Crystal; Space group; System; Theory; Remark; Result; measured
K3TeF; No. 221; -; HSE06@PBE; -; calculated band-gap energy 3.39 eV; -
Ga3AsP2O12; C2; +1.6% biaxial strain in the (100) plane; r2SCAN meta-GGA; -; "distance from oxygen to the furthest atom in its first coordination sphere 1.837 Å; strain along the (100) plane normal -1.198 %"; -
Sr2NbSnO6; No. 87; -; SevenNet-0 (machine-learned potential); -; lowest Γ-point phonon frequency excluding acoustic modes (imaginary reported as negative) -73.55 cm-1; -
ZnSiS3; -; sheet; MACE-MPA-0 (machine-learned potential); -; ΔH_f -0.37 eV/atom; -
β-AgI; P63mc; started as wurtzite; vdW-DF; -; atomic volume 39.7 Å3/atom; volume = 34.03 Å³/atom (diffraction)
B2 RuAl; Pm-3m; +1.5% biaxial strain in the (111) plane, other dimensions held; PET-MAD-S 1.6 (machine-learned potential); without LO-TO splitting; highest Γ-point phonon frequency 315 cm-1; -
TiMoCoAl5; No. 123; -; DFT (PBE); -; atomic volume 14.7 Å3/atom; -
SnWO5; No. 38; -; vdW-DF; doubtful: the gap is so narrow that the bands may be inverted; hole conductivity effective mass (directional harmonic mean) 2.041 m₀; -
Mo2Re2S5Se3; No. 6; uniaxial [010] strain of +0.8%; DFT-LDA; -; density of states within about 0.4 eV of the Fermi energy 0.439 states/eV per atom; -
Au2CuSn3; No. 194; ε_biax = -2.25% in the (0001) plane, all other strains zero; DFT (PBE); -; density of states within about 0.4 eV of the Fermi energy 0.327 states/eV per atom; -
ordered Hf0.25Zr0.75O2; No. 12; -; DFT (PBE); -; calculated band-gap energy 3.57 eV; -
Mn3AgN; No. 115; ε_biax = +1% in the (001) plane; DFT (PBEsol); -; "density of states within about 0.4 eV of the Fermi energy 0.826 states/eV per atom; highest spin magnetic moment among all atomic sites 2.975 Bohr magnetons; energy difference ΔE with respect to the unstrained lattice 1.858 meV per atom; average in-plane normal stress (+ tensile, − compressive) 2.723 GPa"; unstrained Mn3AgN (Pm-3m): ordered moment = 3.1 μB (for Mn)
TaNbAsP; Imm2; +0.8% uniaxial strain along [010]; r2SCAN meta-GGA; -; "distance from tantalum to the furthest atom in its first coordination sphere 2.621 Å; mean transverse strain ε_trans -0.281 %"; -
SnCdO2; Cm; -; rev-vdW-DF2; -; "min. Sn–1NN distance 2.172 Å; distance from tin to the furthest atom in its first coordination sphere 2.697 Å"; -
ordered Ge1.5Si1.5N4; No. 174; -; PBE0; -; calculated smallest direct gap 5.424 eV; -
BiSbTe3; No. 8; at p = 1 GPa; DFT-LDA; -; atomic volume 30.9 Å3/atom; -
tetradymite-type Sb2SeTe2; R-3m; +2.25% biaxial strain in the (0001) plane; PBE+D3(BJ); without LO-TO splitting; highest Γ-point phonon frequency 172 cm-1; unstrained Sb2SeTe2 (rhombohedral tetradymite-type, R-3m): highest zone-centre phonon = 168 cm⁻¹ (300 K, polarised micro-Raman)
CdHfBr6; R3; -; r2SCAN+rVV10; doubtful: it includes the strain energy of another functional's geometry; ΔH_f -1.61 eV/atom; -
ordered In0.5Ga0.5Se; No. 160; -; PBE+D3(BJ); -; "length of lattice vector a 3.894 Å; c 24.34 Å; density ρ 5.338 g/cc; avg. NN distance r_NN 2.570 Å"; -
MgV2O4; No. 74; +3% [100]/[001] shear strain; DFT (PBE); -; "avg. NN distance r_NN 1.940 Å; min. V–1NN distance 1.876 Å; distance from vanadium to the furthest atom in its first coordination sphere 2.061 Å"; -
Ru9Pt; No. 187; ε_biax = -1% in the (10-10) plane; r2SCAN meta-GGA; -; atomic volume 13.5 Å3/atom; -
Ga3Li; Pm-3m; -0.8% biaxial strain in the (111) plane; DFT (PBE); -; "density of states within about 0.2 eV of the Fermi energy 0.375 states/eV per atom; energy difference ΔE with respect to the unstrained lattice 0.369 meV per atom; average in-plane normal stress (+ tensile, − compressive) -0.520 GPa"; -
GaS; -; free-standing 2D crystal, biaxially strained in plane by +1.2%; WC; -; E_vac − E_CBM 3.80 eV; -
ordered Al1.5Ga0.5O3; No. 148; R-3 chemical order, 50% hetero-pairs; DFT (PBEsol); -; ΔH_f -2.84 eV/atom; -
LuScN2; No. 12; -; DFT (PBE); -; atomic volume 12.5 Å3/atom; -
IrRh; No. 47; uniaxial [001] strain of -1.5%; r2SCAN meta-GGA; -; "length of lattice vector a 2.711 Å; b 3.852 Å; c 7.994 Å; density ρ 17.61 g/cc; avg. NN distance r_NN 2.656 Å; min. Rh–1NN distance 2.652 Å"; -
ordered Mg0.75Zn0.25O; No. 221; -; DFT-LDA; -; atomic volume 9.1 Å3/atom; -
HgCdSTe; No. 160; -; r2SCAN meta-GGA; -; atomic volume 30.4 Å3/atom; -
cubic Laves phase YRh2; -; ε_biax = -2.25% in the (001) plane; rev-vdW-DF2; doubtful: the k-mesh, or the interpolation on it, may be too coarse; density of states within about 0.2 eV of the Fermi energy 0.545 states/eV per atom; -
ordered Zr0.5Ti0.5S2; No. 164; ε_biax = +1% in the (0001) plane; PBE+D3(BJ); -; "length of lattice vector a 3.543 Å; c 11.15 Å; density ρ 3.662 g/cc; avg. NN distance r_NN 2.494 Å; min. Zr–1NN distance 2.537 Å; distance from zirconium to the furthest atom in its first coordination sphere 2.537 Å"; -
GeSi2O6; C2; -1.2% uniaxial strain along [100]; rigid-ion Morse (force field); -; "energy difference ΔE with respect to the unstrained lattice 0.350 meV per atom; uniaxial stress σ (positive in tension) -0.667 GPa"; -
GaAlO3; No. 155; ε_biax = +0.5% in the (0001) plane; PET-OMAD-S (machine-learned potential); -; "energy difference ΔE with respect to the unstrained lattice 0.682 meV per atom; average in-plane normal stress (+ tensile, − compressive) 2.394 GPa"; -